Calculations on 2H-silicon carbide (P6₃mc) (sheared by +3.38% between the [0001] and [11̄00] axes) with HSE06@PBE yield a calculated direct band gap of 5.074 eV. When unstrained SiC (cubic, F-43m) is measured, the smallest direct gap is 6.0 eV (300 K). Calculations on Sc₃TiN₄ (Pm3̄m) (under uniaxial strain of +3% in the [111] direction, other dimensions fixed) with r2SCAN yield an average DOS within approximately ±0.2 eV of the Fermi level of 0.170 states/eV per atom, an E(ε) − E(0) of 14.18 meV/atom and a stress along the uniaxial loading direction (positive for tension) of 13.81 GPa. With MACE-MPA-0 (machine-learned potential), we obtain for CaGe₂SiS₅ (Cm) a formation enthalpy of -0.61 eV/atom. With PBEsol, we obtain for BaPbHf₂O₆ (P4/mmm) ((110)-plane biaxial strain: +2.25%, cell clamped out of plane) (remark: doubtful) an effective mass of electrons of 0.84 mₑ. Calculations on ScGaO₃ (Cm) ((010) in-plane biaxial strain of -2.4%) with HSE06 yield a calculated VBM–CBM gap of 4.83 eV. Calculations on ordered Sn₀.₁₂₅Si₀.₃₇₅Ge₀.₅ (P3m1) ((112̄0) in-plane biaxial strain of -0.5%) with PBEsol yield a unit-cell parameter a of 3.999 Å, a unit cell dimension c of 13.13 Å, a mass density of 4.488 g cm⁻³, a mean nearest-neighbour distance of 2.420 Å, a minimum first-shell distance around Sn of 2.514 Å and a distance from tin to the furthest atom in its first coordination sphere of 2.573 Å. Calculations on TiVN₂ (R3̄m) with PBEsol yield a V/N of 8.9 Å³/atom. Calculations on LiNbO3-type TiFeO₃ ((0001) in-plane biaxial strain of +0.5%) with MACE-MPA-0 (machine-learned potential) yield an E(ε) − E(0) of 0.387 meV/atom and a mean in-plane stress (negative in compression) of 1.145 GPa. With LDA, we obtain for ferrous selenide (FeSe) (Cmme) (P = 2 GPa) an average DOS within approximately ±0.4 eV of the Fermi level of 0.602 states/eV per atom and a maximum local spin moment of 1.532 Bohr magnetons. With PBEsol, we obtain for ordered Sc₀.₅In₀.₅N (R3̄m) ((0001)-plane biaxial strain: +1.5%, cell clamped out of plane) (remark: without LO-TO splitting) a highest Γ-point phonon frequency of 556 cm^-1. Calculations on PbFCl-type BaFI (under uniaxial strain of -2.25% in the [110] direction, other dimensions fixed) with PBE+D3(BJ) yield an E(ε) − E(0) of 3.326 meV/atom and a stress along the uniaxial loading direction (positive for tension) of -1.705 GPa. With r2SCANh, we obtain for delafossite ScCuO₂ (R3̄m) (P = 4.5 GPa) a calculated VBM–CBM gap of 3.29 eV. Experiment gives ScCuO2 (3-layer polytype, R-3m) at ambient pressure an optical gap of 3.88 eV (powder, UV-vis absorption spectra). With vdW-DF, we obtain for strontium titanium oxide (SrTiO₃) (P4mm) a calculated VBM–CBM gap of 1.82 eV. Experimentally, SrTiO3 (perovskite, Pm-3m) has a band gap of 3.25 eV (indirect). Calculations on TiSiC₂ (P6₃mc) with PET-OMAD-S (machine-learned potential) yield a lowest ω_opt(Γ) (< 0 if imaginary) of 103.8 cm^-1. With PBE, we obtain for otavite (CdCO3) (R-3c) (-2.4% biaxial strain in the (10-10) plane) a V/N of 11.8 Å³/atom. Experimentally, unstrained CdCO3 (R-3c) has a volume of 11.39 Å³/atom (diffraction). Calculations on ordered AlP₀.₅As₀.₅ (R3m) ((0001)-plane biaxial strain: +1%, cell clamped out of plane) with GW (G0W0@PBE) yield a calculated direct band gap of 2.953 eV.